Simulation summary

Crystal  Symmetry  Case  lab value  Functional  Result
As2 Mg1 Ni4  P4₂/mnm  -  -  r2SCAN  magnetization M 0.00 Bohr magnetons per atom
Si: silicon with 2 C and 1 H added, and 2 Si removed, in charge state +1, structure f7a988  -  -  -  r2SCAN  relative energy (starting structure = 0) -2.61 eV
wurtzite magnesium telluride  P6₃mc  -  -  the study of doping limits (r2SCAN+rVV10, against HSE06's band edges)  p-type pinning energy relative to the VBM 0.22 eV; CBM energy minus n-type Fermi-level pinning energy 0.03 eV
BiPO4  P21/m  -  volume 13.44 Å³/atom (diffraction)  r2SCAN+rVV10  volume 13.3 Å^3/atom
30 nm Ga-doped Ge (2×10¹⁹ cm⁻³) on P-doped Ge (1×10¹⁷ cm⁻³), annealed at 550 °C for 4000 s  -  -  -  VASP (r2SCAN) with the Fermi model  N_active at the surface 2.00 10¹⁹ cm⁻³
B2 RhAl  Pm-3m  (211) surface  -  PBE  E_vac − E_F 4.41 eV
As1 Eu2 Se1  P4/mmm  -  -  r2SCAN+rVV10  volume 27.5 Å^3/atom
cubic spinel AgIn₅S₈  F-43m  -  -  HSE06  calculated E_g (direct) 1.01 eV